Calculated properties

r2SCAN+rVV10 gives CI₂Se₄ (Pna2₁, no. 33) (at 2 GPa) a computed band gap Eg of 1.4 eV.

PBEsol predicts that HfWO₅ (C2/m, no. 12) (+1% [001] uniaxial strain) (remark: doubtful) has an effective mass of electrons of 1.36 m0.

BEEF-vdW predicts that KHBr₂ (I4/mcm, no. 140) (shear strain of +3% between the [001] and [100] directions) has an orientationally averaged effective hole mass (harmonic average) of 1.272 m0, an E(ε) − E(0) of 0.384 meV atom⁻¹ and a shear stress τ of 0.136 GPa.

PBEsol gives CePdIn₂ (Cmcm, no. 63) a magnetic moment per atom of 0.1 μB per atom. When CePdIn2 (Cmcm) is measured, the saturation moment per atom is 0.4 μB (powder, 4.2 K, Faraday balance).

PBEsol gives CoAg₂Ni₆Cu₆ (Fmm2, no. 42) a DOS within ~0.4 eV of EF of 0.995 states/eV per atom, a spin polarization P close to the Fermi level of -51.87 % and a maximum local spin moment of 1.677 μB.

PET-OMat-S (machine-learned potential) gives Ti₃MoCo₄ (R3̄m, no. 166) (remark: without LO-TO splitting) a highest phonon wavenumber at q = 0 (without LO–TO splitting) of 260 cm⁻¹.

r2SCAN gives Ag₅BiO₅ (C2/m, no. 12) (biaxially strained by +0.8% in the (001) plane) a DOS within ~0.4 eV of EF of 0.344 states/eV per atom, an E(ε) − E(0) of 0.611 meV atom⁻¹ and an average in-plane stress (tensile positive) of 0.957 GPa.

LDA predicts that MnPtCu₂ (P4/mmm, no. 123) (at 2.5 GPa) has an orbital moment of the most magnetic element of 0.020 μB.

HSE06 gives ZnSiP2 (Pna21) (-1.5% uniaxial strain along [100]) a computed minimum direct band gap of 2.063 eV, a median optical excitation energy of 5.543 eV, an E(ε) − E(0) of 2.122 meV atom⁻¹ and a longitudinal stress in uniaxial tension (+) or compression (−) of -2.276 GPa. Experiment gives unstrained ZnSiP2 (I-42d) a smallest direct gap of 2.96 eV (300 K, electroreflectance).

PBEsol gives Cs₂ScBr₅ (P4/mmm, no. 123) a cell volume per atom of 39 Å3/atom.

HSE12s gives Hf₂PdN (Cmcm, no. 63) (+2% [100] uniaxial strain) a computed band gap Eg of 0.0 eV.

PBEsol gives Ba₆Zn₂HgIn₃ (Immm, no. 71) a DOS within ~0.4 eV of EF of 0.721 states/eV per atom.

SCAN+rVV10 gives GePS (C2/m, no. 12) (remark: doubtful: it includes the strain energy of another functional's geometry) a formation energy per atom of 0.0 eV/atom.

PBEsol gives U₂Mn (P6/mmm, no. 191) (remark: without LO-TO splitting) a highest phonon wavenumber at q = 0 (without LO–TO splitting) of 212 cm⁻¹.

PBEsol predicts that ZrRh₄Ga₃ (R3̄m, no. 166) (+2% biaxial strain parallel to (0001), zero out-of-plane strain) has a DOS within ~0.2 eV of EF of 0.611 states/eV per atom, an E(ε) − E(0) of 14.71 meV atom⁻¹ and an average in-plane stress (tensile positive) of 8.198 GPa.

PBEsol predicts that Mg₂TaO₃ (P3̄m1, no. 164) has a cell volume per atom of 10 Å3/atom.

LDA gives Ni5Cu (P-6m2) (+0.75% biaxial strain in the (0001) plane) a DOS within ~0.2 eV of EF of 1.686 states/eV per atom, a spin polarization P close to the Fermi level of -76.73 %, a maximum local spin moment of 0.626 μB, an E_MAE (easy axis > 0) of -0.010 meV atom⁻¹, a uniaxial magnetocrystalline anisotropy constant Ku (positive for easy axis) of -0.157 MJ/m³ and an orbital moment of the most magnetic element of 0.043 μB.

r2SCAN+D3(BJ) gives GeH₃Cl (Cmc2₁, no. 36) (biaxially strained by +2% in the (001) plane) an orientationally averaged effective hole mass (harmonic average) of 1.439 m0, an E(ε) − E(0) of 0.490 meV atom⁻¹ and an average in-plane stress (tensile positive) of 0.243 GPa.

LDA gives Pt₂NiAg₃ (C2/m, no. 12) a DOS within ~0.2 eV of EF of 0.634 states/eV per atom.

HSE12s gives Ge₂Te (Cmcm, no. 63) a DOS within ~0.2 eV of EF of 0.071 states/eV per atom.

PET-OMat-S (machine-learned potential) gives CuAu-ordered CuInS₂ (P4̄m2, no. 115) a second-order elastic constant C44 of 35.38 GPa, a Hill-averaged Poisson ratio of 0.327, a polycrystalline longitudinal sound velocity of 4.629 km/s, a transverse wave speed cT in a polycrystalline solid of 2.348 km/s and a Debye temperature from elastic constants of 280.8 K. Measurements on CuInS2 (chalcopyrite, I-42d) find a Debye temperature of 273 K (low-temperature limit, T to 0 K).

PBEsol predicts that NiTi (P31m, no. 157) (-1% [0001] uniaxial strain) has an a of 7.190 angstrom, a cell parameter along the c axis of 5.233 angstrom, a mass density of 6.797 g cm⁻³, an average nearest-neighbor distance of 2.458 angstrom, a d_min(Ni–first shell) of 2.411 angstrom and a first-shell Ni bond distance (max.) of 2.822 angstrom. In the lab, unstrained NiTi (austenite, Pm-3m) shows a density of 6.45 g/cm³ (typical value for wire).

HSE06 predicts that Sr2Ca4SeTe5 (C2/m) (-1% uniaxial strain along [010]) has a cell volume per atom of 33 Å3/atom.

HSE06+D3(BJ) predicts that Na₂PdI₆ (R3̄, no. 148) has an effective mass of electrons of 1.22 m0.

HSE06 predicts that Sn₂Ge₂SeTe₃ (Pm, no. 6) (uniaxially strained by +1.6% along [010], zero transverse strain) has a computed band gap Eg of 0.8 eV.

PBEsol gives Pd₆Co (C2/m, no. 12) (at the lattice parameters of Pd₆Pt) a DOS within ~0.2 eV of EF of 1.402 states/eV per atom, a spin polarization P close to the Fermi level of -54.38 % and a maximum local spin moment of 2.220 μB.

HSE06 gives BaMnNiP₂ (I4̄m2, no. 119) a computed band gap Eg of 0.0 eV.

HSE06 gives Ag4ZrTe4 (I-42m) a computed minimum direct band gap of 2.555 eV.

vdW-DF3-opt2 predicts that C₃H₅N₃O₈ (Cmc2₁, no. 36) (at 8 GPa) (remark: doubtful) has an effective mass of electrons of 6.54 m0.

HSE06 predicts that MnSnSb₂O₈ (Cmmm, no. 65) (remark: not the ground state) has a maximum local spin moment of 4.393 μB.

EAM (force field) predicts that Ti₂Ag₅ (I4/mmm, no. 139) (+0.75% [100] uniaxial strain) has an E(ε) − E(0) of 0.232 meV atom⁻¹ and a longitudinal stress in uniaxial tension (+) or compression (−) of 0.556 GPa.

LDA gives Co4Ga (I4/m) (-3.6% biaxial strain in the (001) plane) a cell volume per atom of 10 Å3/atom.